Simulation summary

[DFT-HSE06] Cu2SnS3 in Cc, on the r2SCAN structure: calculated lowest direct bandgap = 0.58 eV
[DFT-HSE06] Cs2ZnGe3Se8 in P212121: a-axis lattice constant = 7.663 Å, cell length b = 13.719 Å, lattice parameter c = 17.817 Å [measured: a = 7.576, b = 12.619, c = 17.654 Å (293 K, diffraction, on the paper's own axes)]
[AM05] Pb2VO2(SeO3)2Cl in P2_1, No. 4: a-axis lattice constant = 8.488 Å, cell length b = 5.304 Å, lattice parameter c = 10.870 Å, lattice parameter β = 112.44 deg [measured: a = 8.333, b = 5.317, c = 10.71 Å (single crystal, 293 K, single-crystal X-ray diffraction, on the paper's own axes)]
[DFT-PBE] Cs2In2(Te4O10)(TeO3)2 in P-1: E_f = -1.27 eV atom⁻¹
[LAK] Na2Ti2Sb2O in I4/mmm, No. 139: spin moment per Ti atom = 0.57 μ_B
[vdW-DF3-opt2] Li3NiCoMnO6 in C2, No. 5: a-axis lattice constant = 4.958 Å, cell length b = 8.585 Å, lattice parameter c = 4.983 Å, lattice parameter β = 109.48 deg
[revPBE] orthorhombic SmCrO3: a-axis lattice constant = 5.618 Å, cell length b = 7.730 Å, lattice parameter c = 5.397 Å [measured: a = 3.86 Å (perovskite, pseudocubic cell, on the paper's own axes)]
[RPBE] CsBi4Te6 in C2/m (remark: it relaxed far from the starting structure): volume per atom = 41.8 Å³/atom [measured: volume 36.49 Å³/atom (293 K, diffraction)]
[HSE06+D3] rutile MgF2 (remark: without LO-TO splitting): highest phonon wavenumber at q = 0 (without LO–TO splitting) = 528 cm^-1 [measured: highest zone-centre phonon 515 cm⁻¹ (polarized Raman scattering at room temperature)]
[DFT-PBE] α-NaVO3: E_f = -2.33 eV atom⁻¹ [measured: formation enthalpy -1150 kJ/mol]
[r2SCAN+D4] intermetallic Zr2Co in I4/mcm, No. 140 (remark: in its own antiferromagnetic order): total magnetic moment per atom = 0.00 μ_B/atom
[rev-vdW-DF2] Na2Ga2GeS6 in Fdd2, No. 43: E_f = -0.85 eV atom⁻¹
[r2SCAN+D3] bcc Cs: a-axis lattice constant = 6.211 Å [measured: a = 6.079 Å (bcc)]
[QSGW with the vertex] chalcopyrite MgSiP2, on the r2SCAN structure: calculated band gap = 2.38 eV [measured: band gap 2.34 eV (chalcopyrite, UV-vis-NIR transmittance)]
[BLYP] Tl2Hg3Se4 in C2/c (remark: it relaxed far from the starting structure): volume per atom = 44.8 Å³/atom [measured: volume 27.26 Å³/atom (293 K, diffraction)]
[vdW-DF3-opt2] TbB2 in P6/mmm: volume per atom = 12.1 Å³/atom [measured: volume 12.20 Å³/atom (diffraction)]
[DFT-r2SCAN] Bi6Cu3S10I in Pnma, No. 62: volume per atom = 24.2 Å³/atom [measured: volume 23.98 Å³/atom (296 K, diffraction)]
[AM05] KEuPSe4 in P2_1/m, No. 11: volume per atom = 29.3 Å³/atom [measured: volume 29.30 Å³/atom (173 K, diffraction)]
[rev-vdW-DF2] orthoferrite SmFeO3 in Pnma, No. 62 (remark: 4f moments left out): spin moment per Fe atom = 3.50 μ_B [measured: ordered moment 3.692 μB (single crystal, for Fe, single-crystal neutron diffraction at 300 K)]
[r2SCAN0] cesium yttrium zinc selenide CsYZnSe3 in Cmcm, No. 63, on the r2SCAN+rVV10 structure: calculated band gap = 4.01 eV [measured: band gap 2.29 eV ((001) face, optical)]
[vdW-DF2] siderite (FeCO3) in R-3c: calculated band gap = 0.46 eV
[DFT-PBEsol] ceria (CeO2) (remark: without LO-TO splitting): highest phonon wavenumber at q = 0 (without LO–TO splitting) = 434 cm^-1 [measured: highest zone-centre phonon 462 cm⁻¹ (cubic fluorite, powder, Raman spectroscopy)]
[r2SCAN with independent particles and G0W0's gap, at 589 nm] ZrSiO4 in I41/amd, on the r2SCAN structure: refraction index = 1.86, linear birefringence = 0.0557 [measured: refractive index 1.94 (zircon, at 589 nm, mean over optical directions), size of the birefringence 0.055 (zircon, single crystal, visible)]
[DFT-HSE06] CsCuS6 in P-1, on the r2SCAN+rVV10 structure: calculated band gap = 1.88 eV [measured: band gap 2.2 eV]
[r2SCAN+D4] AgSbO3 in Fd-3m: volume per atom = 13.5 Å³/atom [measured: volume 13.44 Å³/atom (298 K, diffraction)]
[optB88-vdW] calcite CaCO3: volume per atom = 12.3 Å³/atom [measured: volume 12.25 Å³/atom (295 K, diffraction)]
[DFT-PBE] Zn2P2S6 in C2/m, No. 12: E_f = -0.41 eV atom⁻¹
[vdW-DF2] half-Heusler LaPdBi: a-axis lattice constant = 7.183 Å [measured: a = 6.82 Å]
[rVV10] K4Ge(P2S6)2 in C2/c, No. 15: volume per atom = 25.4 Å³/atom [measured: volume 25.91 Å³/atom (293 K, diffraction)]
[DFT-HSE06] Tl3AsSe3 in R3m: E_f = -0.35 eV atom⁻¹
[DFT-r2SCAN] tetragonal CsPb2Br5: atomisation energy per atom = 2.97 eV atom⁻¹
[B3LYP] cobalt phosphide CoP in Pnma, No. 62: total magnetic moment per atom = 0.15 μ_B/atom